| formula | symmetry | case | functional | remark | result | expt. |
|---|---|---|---|---|---|---|
| Li4HfS4 | I-42m | - | HSE12s | - | computed smallest direct gap 4.615 eV; harmonic average of the effective mass of holes over crystal directions 1.534 m0; isotropic shear modulus μ (Hill approximation) 15.22 GPa; modulus of elasticity (Hill average) 38.25 GPa; single-crystal elastic constant C11 60.96 GPa; single-crystal elastic constant C12 12.06 GPa | - |
| HfZrTiS6 | P3m1 | - | vdW-DF-cx | - | harmonic average of the effective mass of holes over crystal directions 0.674 m0 | - |
| InGa3N4 | Amm2 | - | DFT-r2SCAN | without LO-TO splitting | highest Γ-point phonon frequency 688 1/cm | - |
| SrCaZn | P4/nmm | - | r2SCAN+D4 | - | near-Fermi-level density of states (DOS, window half-width ≈ 0.2 eV) 1.071 states/eV per atom | - |
| Ag1 Cd2 Sc1 | Fm-3m | +0.8% (111) biaxial strain | DFT-r2SCAN | - | lowest optical-branch frequency at the BZ center (negative for an imaginary mode) 99.00 1/cm | - |
| ordered Zn0.5Cd0.5O | I-42d | under 12 GPa | evGW0@r2SCAN | - | computed smallest direct gap 1.358 eV | - |
| As1 Au1 Mg2 | Fm-3m | - | DFT-PBEsol | - | K0 76 GPa | - |
| CuV2O6 (copper metavanadate) | P-1 | -1% [001] uniaxial strain | HSEsol | - | largest on-site spin moment 0.738 Bohr magnetons | unstrained CuV2O6 (triclinic, P-1): ordered moment 0.72 μB (for Cu, 0 K, powder neutron diffraction with NMR extrapolation) |
| chalcopyrite AgAlSe2 | I-42d | - | DD-r2SCANH | - | computed band gap Eg 2.60 eV | band gap 2.55 eV |
| ScZn2 | P6/mmm | -3% biaxial strain in the (0001) plane | DFT-r2SCAN | - | lattice strain Δd/d0 of the (0001) planes 2.380 % | - |
| Ca2GaSn | P4/mmm | - | rVV10 | - | near-Fermi-level density of states (DOS, window half-width ≈ 0.2 eV) 0.420 states/eV per atom; avg. Fermi velocity vF 7.655 10⁵ m/s | - |
| Hg4 Pb1 Se5 | I-4m2 | - | DFT-PBEsol | - | ρ 7.608 g/cm3; mean NN distance 2.687 Å; lattice parameter along the a axis 4.407 Å; c-axis lattice parameter 31.56 Å; average Pb-site bond length (4 nearest neighbors) 2.923 Å | - |
| Pb1 S2 Sn1 | P-3m1 | - | DFT-HSE06 | - | volume 26.0 Å³ per atom | - |
| Ag1 In3 Rh2 | P4/mmm | - | DFT-HSE06 | - | K0 107 GPa | - |
| Ga2 Ru1 | Fddd | - | HSE03 | - | computed smallest direct gap 1.353 eV | - |
| C2 Ca1 Cu2 | Fddd | - | r2SCAN+SOC | - | volume 12.4 Å³ per atom | - |
| Ga1 Rh1 Zn2 | P4/mmm | - | DFT-HSE06 | - | near-Fermi-level density of states (DOS, window half-width ≈ 0.2 eV) 0.309 states/eV per atom; avg. Fermi velocity vF 9.765 10⁵ m/s | - |
| RbAlGeBr6 | P312 | - | DFT-PBEsol | - | E_f -1.22 eV atom⁻¹ | - |
| NbSn3S8 | P-3m1 | - | rVV10 | - | volume 23.2 Å³ per atom | - |
| InGa5Al2O12 | P1 | - | DFT-HSE06 | - | E_f -2.15 eV atom⁻¹ | - |
| Ga2 N1 Sc4 | I4/mmm | - | DFT-PBEsol | without LO-TO splitting | highest Γ-point phonon frequency 566 1/cm | - |
| Ca2 Ge1 In4 Si3 | Cm | - | DFT-PBEsol | - | ρ 4.852 g/cm3; mean NN distance 2.737 Å; lattice parameter along the a axis 16.16 Å; lattice parameter b 4.400 Å; c-axis lattice parameter 7.588 Å; lattice parameter β (conventional cell) 118.0 degrees | - |
| ordered Ga0.4Al0.6P | C2 | - | DFT-r2SCAN | - | K0 90 GPa | - |
| SrTiF6 (strontium hexafluorotitanate) | R-3m | - | WC | - | E_f -3.62 eV atom⁻¹ | - |
| CrWPt8Pd2 | Fmmm | - | DFT-HSE06 | - | computed band gap Eg 0.00 eV | - |
| CaYIr4 | F-43m | - | DFT-HSE06 | - | volume 17.7 Å³ per atom | - |
| delafossite CuInO2 | R-3m | +1% uniaxial strain along [0001], other dimensions held | evGW@r2SCAN | - | computed smallest direct gap 2.747 eV | - |
| La5PdSn2 | I4/mmm | - | LDA (VWN) | - | near-Fermi-level density of states (DOS, window half-width ≈ 0.4 eV) 1.084 states/eV per atom | - |
| Cd3Zn3S2Se4 | P3m1 | +0.8% uniaxial strain along [1-100] | PET-OMat-S (machine-learned potential) | - | lowest optical-branch frequency at the BZ center (negative for an imaginary mode) 25.92 1/cm | - |
| Gd1 O2 Sc1 | R-3m | constrained to the LuScO2 lattice | DFT-PBEsol | - | net spin moment 1.73 μB/atom | - |
| Ir2CdAl | P4/mmm | on the lattice of Ir2ZnAl | DFT-PBEsol | without LO-TO splitting | highest Γ-point phonon frequency 409 1/cm | - |
| Ag1 Br4 In1 | I-4 | under 3 GPa | DFT-r2SCAN | - | volume 29.0 Å³ per atom | - |